Computed values

fct CoPt, +4.5% biaxial strain in the (001) plane, other dimensions held by rSCAN => magnetization M 1.26 μB per atom; vs observed: unstrained CoPt (P4/mmm): net moment = 1.2 μB/atom
InGa3BSb5 [R3m] by PBEsol => formation energy from the elements 0.11 eV atom⁻¹
PdSi [Pm-3m, No. 221] by PBEsol => formation energy from the elements -0.36 eV atom⁻¹; vs observed: PdSi (Pnma): formation enthalpy = -54 kJ/mol
HfZr3P4 [P-3m1, No. 164], P-3m1 order with 5% unlike pairs by r²SCAN => electronic density of states near the Fermi level (within about 0.4 eV) 0.297 states/eV per atom, ΔE relative to the P3m1 configuration 1.173 meV atom⁻¹
W2Nb3Ni [Pmmm, No. 47] by PBEsol => minimum optical phonon frequency ω_min at the Γ point (imaginary modes negative) -45.96 1/cm
HfTiCoSi2 [I-4m2, No. 119] by MACE-MPA-0 (machine-learned potential) (remark: without LO-TO splitting) => highest optical phonon frequency at Γ 549 1/cm
RbScS2 [P63/mmc] by r²SCAN => average volume per atom 24.4 A^3/atom; vs observed: RbScS2 (R-3m): volume = 23.98 Å³/atom (293 K, diffraction)
Mg3Y4Co2 [P2/m] by PBEsol => electronic density of states near the Fermi level (within about 0.2 eV) 0.898 states/eV per atom, GH 24.38 GPa, VRH Young's modulus 62.92 GPa, isotropic Poisson ratio (VRH) 0.290, longitudinal wave speed cL in a polycrystal 4.343 km/s, polycrystalline transverse sound velocity 2.360 km/s